DFT results

HfSeTe in P3m1, sheet, 2 layers by LDA (remark: doubtful) => work function Φ 5.14 eV
r-boron nitride by non-SCC DFTB+LJ (tight binding) => calculated lowest direct bandgap 3.959 eV [expt.: BN (hexagonal (layered), P63/mmc): smallest direct gap = 6.42 eV (film, 300 K, photocurrent excitation spectroscopy)]
SnSiGe2 in P-4m2, #115, neutral interstitial Sn, 32-atom supercell by LDA => calculated HOMO-LUMO energy gap ΔE_HL 0.000 eV
Ni3Sn2S2 in R-3m, #166 by PBE => atomic volume 16.9 Å^3/atom [expt.: volume = 16.25 Å³/atom (diffraction)]
Sn5GeS3Se3, sheet by PBEsol => heat of formation -0.34 eV per atom
InSc2BN4 in Cm, #8, (010)-oriented surface, 3.4-Å-thick slab by PBEsol (remark: doubtful: the cells may differ in a second way, such as a distortion that only some of them made, so their differences needn't come from the stated change) => IP 4.98 eV
GaAlS3 in C2/m, #12, (010)-oriented surface, 7.2-Å-thick slab by HSE06@PBE => calculated bandgap 2.11 eV
K2Na3CuSb2 in R3m by PBEsol => conduction-band effective mass 0.16 mₑ
tetragonal pentatantalum trisilicide, substitutional Ge impurity at the Si site (9-fold site), doped with 16.7% germanium by PBEsol => N(E) within ~0.4 eV of E_F 0.379 states/eV per atom
ZrNbCN in R3m, #160, (11-20)-oriented surface, 8.0-Å-thick slab by MACE-MPA-0 (machine-learned potential) => γ_surf 2.49 J/m^2
cubic double perovskite strontium nickel tungstate by SCAN => conduction-band effective mass 2.60 mₑ
Ti2Sn3Se10 in C2/m, #12 by r²SCAN+D3(BJ) => mean interatomic distance between titanium and its 6 nearest neighbouring atoms 2.589 Å
Pt2SiGe in Pmc21, #26 by PET-OMat-S (machine-learned potential) => atomic volume 16.1 Å^3/atom
Ti2CN in P4/mmm, #123, (110)-oriented surface, 6.4-Å-thick slab by PBEsol => mean NN distance 2.074 Å, slab thickness between the outermost nuclei 4.373 Å, shortest interatomic distance 2.004 Å
elemental barium-I by PET-OMAD-S (machine-learned potential) => polycrystalline longitudinal sound velocity 1.909 km s⁻¹, transverse sound velocity v_t of the polycrystalline aggregate 1.170 km s⁻¹, Debye characteristic temperature from elastic data 99.15 K [expt.: longitudinal speed of sound = 2.16 km/s, transverse speed of sound = 1160 m/s (295 K), Debye temperature = 110.5 K (0 K)]
FeCoB in Ima2, #46, (010)-oriented surface, 10.0-Å-thick slab by PBEsol => N(E) within ~0.2 eV of E_F 0.852 states/eV per atom, spin polarization near the Fermi level -36.37 %, maximum local spin moment 2.569 Bohr magnetons